Computed values

r2SCAN meta-GGA predicts that Na2H(BH4) [Pc] has a bulk modulus of 14 GPa.
DFT (PBE) gives MoAlB MAB phase [Cmcm, #63] a bulk modulus of 211 GPa. When it is measured, the bulk modulus is 232.9 GPa (layered orthorhombic MoAlB, ceramic, 300 K, resonant ultrasound spectroscopy).
r2SCAN meta-GGA gives CsCd4Bi3 [P4/mmm] (no spin) a bulk modulus of 22 GPa.
r2SCAN meta-GGA gives Sc6Hg2B [P-3m1] a bulk modulus of 73 GPa.
r2SCAN meta-GGA predicts that GdCoIrSi2 [I-4m2, #119] has a bulk modulus of 166 GPa.
r2SCAN+rVV10 gives Cs2LiVF6 [I4/mmm, #139] a bulk modulus of 43 GPa.
r2SCAN+rVV10 predicts that CsGa19Ge17Te18 [R3m, #160] has a bulk modulus of 16 GPa.
r2SCAN meta-GGA gives CaAu4Zn2 [I4/mmm, #139] a bulk modulus of 107 GPa.
r2SCAN meta-GGA gives WB3P5 [P3m1] a bulk modulus of 165 GPa.
r2SCAN+U gives Fe4Al3CrO12 [R3, #146] a bulk modulus of 231 GPa.
r2SCAN meta-GGA gives BaCuAuO4 [C2/m] a bulk modulus of 64 GPa.
r2SCAN meta-GGA gives RbAlO2 (rubidium aluminate) [Fd-3m, #227] a bulk modulus of 101 GPa.
r2SCAN meta-GGA gives CoRhO2 [R-3m, #166] a bulk modulus of 255 GPa.
r2SCAN meta-GGA predicts that Na2Cr2O7 (sodium dichromate) [C2/m, #12] has a bulk modulus of 33 GPa.
r2SCAN meta-GGA predicts that CaWO4 (calcium tungstate) [I41/amd, #141] has a bulk modulus of 81 GPa. In experiments on CaWO4 (tetragonal, I41/a), the bulk modulus is 77.28 GPa (295 K, Hill average of measured adiabatic single-crystal elastic constants).
DFT (PBE) gives HfTa2V6 [I41/amd, #141] a bulk modulus of 177 GPa.